Calculated properties

Crystal & Symmetry & Case & expt. & Theory & Remark & Result \\
\hline
PbVO2(SeO3)F & Pbca & - & volume = 14.46 Å³/atom (293 K, diffraction) & r2SCAN+rVV10 & - & volume 14.1 Å³ per atom \\
FeB-type LaSi & Pnma & - & a = 8.392, b = 3.999, c = 6.062 Å (X-ray diffraction, on the paper's own axes) & MS2 & - & lattice constant a 8.437 Å; lattice constant b 3.974 Å; lattice constant c 6.018 Å \\
L12 FePd3 & Pm-3m & - & ordered moment = 3 μB (for Fe, atomically ordered, neutron diffraction), ordered moment = 0.42 μB (Cu3Au type, for Pd, atomically ordered, neutron diffraction) & BLYP & - & spin moment of Fe 3.33 μB; spin moment of Pd 0.34 μB \\
Ba6Al4(B6O13)(B6O14)(BO3)2 & P-1 & on the r2SCAN structure & - & mBJ & - & calculated band gap 7.19 eV \\
Fe2(SeO3)3 & P63/m & - & Fe2(SeO3)3 (phase not stated): formation enthalpy = -1706.2 kJ/mol, or -1.2631 eV/atom (298 K) & revTPSS & - & formation energy -0.89 eV per atom \\
tetragonal zircon BiVO4 & I41/amd & - & - & PBE0 & - & isotropic shear modulus 39.1 GPa; isotropic Young's modulus 106 GPa; isotropic Poisson's ratio 0.356; elastic constant C11 194 GPa; elastic constant C12 48.9 GPa; elastic constant C13 92.3 GPa \\
potassium hexaboride & Pm-3m & - & - & vdW-DF-cx & - & volume 10.7 Å³ per atom \\
chalcopyrite zinc silicon phosphide & - & - & bulk modulus = 97.5 GPa (powder) & RPBE & - & bulk modulus 78 GPa \\
HoB2 & P6/mmm & - & volume = 11.85 Å³/atom (diffraction) & SCAN & - & volume 11.7 Å³ per atom \\
cubic perovskite barium zirconate & - & - & static permittivity = 43 (cubic perovskite) & HSE06+D3 & - & static dielectric constant 46.8 \\
xenotime thulium phosphate & - & - & - & r2SCAN0 & the highest of several in any direction & LO phonon at Γ 1239 cm⁻¹ \\
V2NaO5 & Pmmn & - & - & LDA & - & net magnetic moment 0.00 μB per atom \\
Cu3BiS3 & P2_12_12_1 & - & Cu3BiS3 (P212121): smallest direct gap = 1.18 eV (film, 80 K, optical absorption onset) & SCAN & - & calculated least direct gap 0.95 eV \\
Pb4V2O21Se6 & Fdd2 & - & - & SCAN & - & formation energy -1.36 eV per atom \\
rutile manganese(II) fluoride & P4_2/mnm & - & band gap = 9.0 eV (rutile) & HSE06 & - & calculated least direct gap 4.85 eV \\
rock-salt rubidium hydride & - & - & volume = 27.50 Å³/atom (diffraction) & MS2 & - & volume 26.6 Å³ per atom \\